PBE gives CaPbRu2O6 in Imm2 (on the lattice of SrPbRu2O6) a calculated energy band gap of 0.00 eV.

PBE+D3(BJ) predicts that hexagonal NbFeAs2Cl2 in P-6m2 (+1% biaxial strain in the (0001) plane) has an ε⊥ (normal to the (0001) plane) of -1.516 %.

As measured, PbTiO3 (Pm-3m) has a = 3.96 Å (cubic perovskite). As measured, PbTiO3 (macedonite, tetragonal perovskite, P4mm) has a density of 7.82 g/cm³. r2SCAN predicts that cubic lead(II) titanate has a lattice constant a of 3.935 Å, a theoretical density of 8.259 g/cm³ and an average nearest-neighbor distance of 2.131 Å.

r2SCAN gives trigonal Al2MgCGe in P3m1 (at 4.5 GPa) a calculated energy band gap of 0.00 eV.

HSE06 gives Sc2Os2O7 in Fd-3m a net magnetic moment μ of 0.36 μB per atom.

PBEsol predicts that AgSeVO5 in Pbcm (-0.75% biaxial strain in the (100) plane) has a calculated energy band gap of 0.42 eV.

HSEsol predicts that orthorhombic Ni3CoO4 in Cmmm (+3% uniaxial strain along [001], other dimensions held) has a largest local magnetic moment (spin contribution) of 2.631 Bohr magnetons.

revPBE predicts that hexagonal ordered Ta0.5Nb0.5Co2 in P-6m2 (spins ferromagnetic) (remark: doubtful) has a net magnetic moment μ of 0.22 μB per atom.

WC gives orthorhombic ordered Ge0.5Si0.5O2 in Cmmm (-1.5% biaxial strain in the (001) plane) a volume of 8.5 Å3/atom.

PBEsol predicts that monoclinic ordered Hf0.5Ti0.5O2 in Pc (on the lattice of HfZrO4) (remark: doubtful) has a hole effective mass (harmonic mean over directions) of 2.349 m_e.

GFN1-xTB (tight binding) predicts that B4PAs2Sb in Pmm2 has a Debye temperature from elastic constants of 646.5 K.

PBE gives a 2D form of SnSb2Te4 an E_vac − E_CBM of 4.33 eV.

PBE predicts that a sheet of Sn3PbO4 (-0.8% uniaxial strain in its plane, at right angles to a shortest lattice vector) (remark: doubtful) has an E_vac − E_VBM of 5.41 eV.

When Mn4N (Pm-3m) is measured, the volume is 11.57 Å³/atom (diffraction). PBEsol predicts that cubic tetramanganese nitride in Pm-3m has a volume of 10.0 Å3/atom.

SevenNet-0 (machine-learned potential) predicts that rhombohedral Ge2Pb3C3Sn2 in R3m has a ΔHf of 0.92 eV atom⁻¹.

PBE+U predicts that monoclinic Co3Cs2O4 in C2/c has a ΔHf of -1.31 eV atom⁻¹.

PBE gives hexagonal PbTaSe2 in P-6m2 (at 1 GPa) a N(E) within ~0.2 eV of EF of 0.431 states/eV per atom and a Fermi velocity averaged over the Fermi surface of 4.943 10⁵ m/s.

PBEsol gives monoclinic FeLiAs2O7 in C2 a net magnetic moment μ of 0.45 μB per atom.

PBEsol gives monoclinic ZnMnS2 in Cm (+1.5% biaxial strain in the (001) plane) a volume of 19.9 Å3/atom.

PBE predicts that rhombohedral Re3Al in R-3m has a N(E) within ~0.2 eV of EF of 0.724 states/eV per atom and a Fermi velocity averaged over the Fermi surface of 4.742 10⁵ m/s.

MACE-MPA-0+D3(BJ) (machine-learned potential) predicts that TiSiO4 in C2 has a ΔHf of -3.00 eV atom⁻¹.

r2SCAN predicts that tetragonal Al2YLaO6 in I-42m (-1.5% biaxial strain in the (001) plane) has a lattice constant a of 5.193 Å, a c-axis length of 7.637 Å, a theoretical density of 6.092 g/cm³, an average nearest-neighbor distance of 1.988 Å, a shortest Al nearest-neighbour distance of 1.872 Å and a maximum distance from Al to its first-shell neighbors of 1.909 Å.

rVV10 predicts that trigonal Sn2Ge3Pb3 in P3m1 (remark: doubtful) has a N(E) within ~0.2 eV of EF of 0.294 states/eV per atom.

As measured, NiSi (Pnma) has a highest zone-centre phonon of 398 cm⁻¹ (film, Raman scattering at room temperature). PET-OMat-S (machine-learned potential) predicts that NiSi in F-43m (at 12 GPa) (remark: without LO-TO splitting) has a maximum zone-center phonon frequency (no LO-TO splitting) of 419 cm-1.